Calculated properties

## Br4 F2 Mg3 (I4/mmm), +1.2% biaxial strain parallel to (001)
HSE06@PBE results
calculated band gap: 4.47 eV

## As3 In6 P2 Sb1 (P3m1)
SCAN results
calculated band gap: 0.00 eV

## Cs1 F2 Rb1 (P4/mmm)
PBEsol results
calculated band gap: 5.16 eV

## alpha-lithium metagallate (R3̄m)
PBE0@PBE results
calculated band gap: 6.47 eV
measured: LiGaO2 (Pna21): band gap = 5.6 eV (powder, optical band gap)

## titanium(IV) oxide (P3₂21), +0.75% biaxial strain parallel to (0001)
PBEsol0 results
calculated band gap: 5.76 eV
measured: unstrained TiO2 (tetragonal): band gap = 3.05 eV

## wurtzite beryllium monoxide (P6₃mc), uniaxially strained by +1.6% along [0001], zero transverse strain
HSE06@PBE results
calculated band gap: 9.32 eV
measured: unstrained BeO (wurtzite, P63mc): band gap = 10.6 eV

## lanthanum monoarsenide (F4̄3m)
PBE+D3(BJ) results
calculated band gap: 1.41 eV

## smithsonite (zinc(II) carbonate) (R3̄c), +2.25% biaxial strain parallel to (0001)
HSE06@PBE results
calculated band gap: 5.79 eV

## SnGe2Te3 (P4/mmm), at 2 GPa
PBEsol results
calculated band gap: 0.00 eV

## Al2 As1 P1 (Pmn2₁)
LDA results
calculated band gap: 1.23 eV

## As1 B6 N5 (R32)
GW (G₀W₀@PBE) results
calculated band gap: 2.55 eV

## C2 Cu1 O6 Sb1 (R3̄), under 1.5 GPa pressure
PBE results
calculated band gap: 0.94 eV

## 4H-carborundum, under 15 GPa pressure
GW (G₀W₀@PBE) results
calculated band gap: 3.11 eV
measured: SiC (4H polytype, P63mc) at ambient pressure: band gap = 3.26 eV

## Ge1 Si2 (P3̄m1)
GW (G₀W₀@PBE) results
calculated band gap: 0.93 eV

## spinel copper cobalt sulfide, under 2.5 GPa pressure
LDA results
calculated band gap: 0.00 eV
measured: CuCo2S4 (Fd-3m) at ambient pressure: band gap = 0 eV (a metal, no gap)

## bismuth orthotantalate (Cmmm)
HSE06 results
calculated band gap: 2.97 eV
measured: BiTaO4 (P-1): band gap = 2.77 eV (powder, UV-visible diffuse reflectance)